Computed values

chalcopyrite LiGaTe₂ (No. 122), geometry: r2SCAN-rVV10 by evGW0 => calculated direct gap E_g^dir 3.19 eV [measured: band gap = 2.41 eV (chalcopyrite, single crystal, 298 K)]
InBr₃ (No. 12) by revTPSS (remark: it relaxed far from the starting structure) => calculated direct gap E_g^dir 3.21 eV
BaGd₂ZnO₅ (No. 62) by HSE06 => calculated direct gap E_g^dir 4.60 eV
KAsSe₂ (No. 9) by PBE0 => calculated direct gap E_g^dir 3.18 eV
CdCl₂ (No. 166) by B3LYP (remark: it relaxed far from the starting structure) => calculated direct gap E_g^dir 5.36 eV [measured: band gap = 6.4 eV (single crystal, near-normal-incidence reflectance)]
Zn₂P₂S₆ (No. 12), geometry: r2SCAN-rVV10 by DD-RSH-CAM with spin-orbit coupling => calculated direct gap E_g^dir 4.04 eV
YCd4O(BO3)3 (Cm) by PBE0 => calculated direct gap E_g^dir 4.63 eV
antifluorite Mg₂Pb by HSE06 => calculated direct gap E_g^dir 0.63 eV
CoTiO₃ (No. 148) by revPBE+D3 (remark: D3 may have made this false) => calculated direct gap E_g^dir 0.42 eV
cotunnite-type PbBr₂ by RPBE => calculated direct gap E_g^dir 3.14 eV [measured: optical gap = 3.93 eV (8 K, two-photon excitation spectroscopy)]
CeWO₄Cl (No. 7) by PBE => calculated direct gap E_g^dir 0.13 eV
CsTmZnTe₃ (No. 63) by PBE (remark: 4f levels left out) => calculated direct gap E_g^dir 1.40 eV
mullite-type Bi₂Fe₄O₉, structure from r2SCAN with a Hubbard U correction by B3LYP => calculated direct gap E_g^dir 3.48 eV [measured: Bi2Fe4O9 (Pbam): smallest direct gap = 2.8 eV (film, optical)]
K₃CdB₅O₁₀ (No. 14) by HSEsol (remark: it relaxed far from the starting structure) => calculated direct gap E_g^dir 5.59 eV
Cd₄P₂I₃ (No. 61), geometry: r2SCAN-rVV10 by HSE06 => calculated direct gap E_g^dir 2.39 eV
BaSnS₂ (No. 14) by HSE06 => calculated direct gap E_g^dir 2.36 eV [measured: band gap = 2.4 eV (monoclinic)]